DFT results

Within r2SCAN, orthorhombic MgAl2TiO6 (space group Pna21, no. 33) is found to have a calculated density of 3.73 g/cm^3, an energy above the convex hull of competing phases of 10 meV/atom and an atomization energy per atom of 6.33 eV atom⁻¹.
hexagonal HfMn2C2 (space group P63/mmc, no. 194) was studied in r2SCAN, where its maximum atomic magnetic moment μ_max equals 2.25 μB, its magnetization equals 0.90 T, its modulus of the electron spin polarization P(E_F) equals 16 % and its ferromagnetic stabilization energy relative to the lowest competing magnetic order equals 13 meV per magnetic atom.
The (110) surface plane of orthorhombic MnMoN (space group Pmn21, no. 31) was studied in PBEsol, where its surface energy equals 2.00 J m⁻².
Within r2SCAN, trigonal YIr2O6 (space group P-31m, no. 162) is found to have an energy lowering from the most stable collinear to a spiral spin structure of 0.0 meV per magnetic atom, a share of the cost of twisting the spins removed by exchange frustration of 0.00 %, an angular deviation δθ from collinearity for the nearest twisted spin pair in the magnetic spiral of 0.00 ° and a twist rate of the spin spiral of 0 ° per nm.
Within r2SCAN, monoclinic Cs4AuInSn3 (space group Cc, no. 9) is found to have a volume per atom of 43.6 Å3/atom.
SrYAlTiO6 (space group Pc) was studied in r2SCAN, where its magnetic moment equals 0.00 μ_B/atom.
Within r2SCAN, tetragonal WTcO4 (space group I41md, no. 109) is found to have a calculated density of 8.69 g/cm^3, an energy above the convex hull of competing phases of 43 meV/atom, an atomization energy per atom of 6.17 eV atom⁻¹ and an electronic DOS g(E_F) of 0.11 per eV per atom.
Within r2SCAN, monoclinic Gd2MoO5 (space group C2/m, no. 12) (remark: the magnetic order is undecided) is found to have a maximum atomic magnetic moment μ_max of 6.86 μB and a magnetization of 0.00 T.
Within r2SCAN, orthorhombic bismuth orthovanadate (space group C2221, no. 20) is found to have a volume per atom of 14.1 Å3/atom. As measured, BiVO4 (Pbcn) has a volume of 13.51 Å³/atom (diffraction).
Within r²SCAN+U, CeClF (space group P42/mmc) is found to have a magnetic moment of 0.00 μ_B/atom.
Within r2SCAN, orthorhombic Ca3RuCu2 (space group Cmcm, no. 63) is found to have a formation energy per atom of 0.02 eV atom⁻¹.
cubic magnesium telluride (space group F-43m, no. 216) was studied in r²SCAN+rVV10, where its volume per atom equals 33.4 Å3/atom. Measurements on MgTe (P63mc) find a volume of 32.42 Å³/atom (diffraction).